With PET-OMat-S (machine-learned potential), we obtain for As2 K1 Na1 Rb4 (space group #187) an atomic volume of 40.0 Å3/atom. Calculations on Cu2 Ni6 Pb11 Sn1 (space group #6) with SevenNet-0 (machine-learned potential) yield an atomic volume of 22.3 Å3/atom. With r²SCAN, we obtain for NiSn4Sb5 (space group Fmmm) an atomic volume of 26.9 Å3/atom. Calculations on CdHg2ZnS4 (space group C2) with PET-OMAD-S (machine-learned potential) yield an atomic volume of 23.5 Å3/atom. Calculations on Cu1 In2 Sb2 (space group #14) with PBEsol yield an atomic volume of 23.5 Å3/atom. With HSE06+D3, we obtain for At1 Hf1 N1 (space group #59) an atomic volume of 25.0 Å3/atom. With r²SCAN, we obtain for Cl1 F2 Ge1 Rb1 (space group #11) an atomic volume of 24.0 Å3/atom. With EAM (force field), we obtain for Cu1 Ni2 (space group #15) an atomic volume of 11.3 Å3/atom. Calculations on O3 Sr1 Ti1 (space group #11) with PBEsol yield an atomic volume of 16.2 Å3/atom. When O3 Sr1 Ti1 (Pm-3m) is measured, the volume is 11.91 Å³/atom (diffraction). Calculations on CaLa4Ag5 (space group P4/mmm) with PBEsol yield an atomic volume of 26.0 Å3/atom. Calculations on Sb2 Sr1 Zn1 (space group #62) with PBEsol yield an atomic volume of 26.8 Å3/atom. When it is measured, the volume is 28.08 Å³/atom (diffraction). Calculations on Ga6 Hf1 Nb4 Ti1 (space group #12) with r²SCAN yield an atomic volume of 16.5 Å3/atom. With PBEsol, we obtain for Cu5 Mg4 Zn1 (space group #123) an atomic volume of 14.4 Å3/atom. Calculations on Ca1 Ge1 Pt1 (space group #14) with PET-OMAD-S (machine-learned potential) yield an atomic volume of 20.0 Å3/atom. In experiments on Ca1 Ge1 Pt1 (Pnma), the volume is 19.59 Å³/atom (diffraction). With r²SCAN, we obtain for As1 Ca2 N1 Zn1 (space group #11) an atomic volume of 19.7 Å3/atom. Calculations on F6 Pb1 Zr1 (space group #67) with r2SCAN+rVV10 yield an atomic volume of 13.8 Å3/atom. Calculations on N4 Y1 Zr4 (space group #87) with PET-OMAD-S (machine-learned potential) yield an atomic volume of 13.6 Å3/atom. Calculations on Sr2Y2Au2Se3S3 (space group Pm) with HSE06 yield an atomic volume of 25.1 Å3/atom. Calculations on Cu1 O2 Sc1 (space group #63) with PBEsol yield an atomic volume of 12.5 Å3/atom. When Cu1 O2 Sc1 (P63/mmc) is measured, the volume is 12.74 Å³/atom (290 K, diffraction). With PBEsol, we obtain for Ag5 Au3 (space group #25) an atomic volume of 16.7 Å3/atom. With PBEsol, we obtain for Ag1 Se2 Y1 (space group #164) an atomic volume of 22.9 Å3/atom. With PET-OMAD-S (machine-learned potential), we obtain for Au2 In1 Pd1 (space group #119) an atomic volume of 17.0 Å3/atom. With HSE06+D3, we obtain for Ge3 S4 Si1 (space group #5) an atomic volume of 26.2 Å3/atom. With PBEsol, we obtain for Cd8 Mg1 S2 Se4 Sn1 Te4 (space group #10) an atomic volume of 23.7 Å3/atom. With r²SCAN, we obtain for Al2 Si2 Sr3 (space group #71) an atomic volume of 28.0 Å3/atom. In experiments on it, the volume is 26.64 Å³/atom (diffraction). Calculations on Rb2TcCl2Br4 (space group I4/mmm) with PBEsol yield an atomic volume of 28.8 Å3/atom. Calculations on Mg4W3TeO16 (space group C2) with HSE06 yield an atomic volume of 10.9 Å3/atom. With PBEsol, we obtain for As1 Cu1 Zr4 (space group #124) an atomic volume of 18.9 Å3/atom. With PBEsol, we obtain for CuSnF6 (space group P-1) an atomic volume of 13.4 Å3/atom. Measurements on it find a volume of 13.44 Å³/atom (diffraction). With HSE06, we obtain for Au1 In4 La12 Pd1 (space group #189) an atomic volume of 32.4 Å3/atom. With r²SCAN, we obtain for Ag2ZnSiS2Te2 (space group Fmm2) an atomic volume of 25.2 Å3/atom. Calculations on Ga2 P1 Sb1 (space group #31) with vdW-DF2 yield an atomic volume of 27.4 Å3/atom.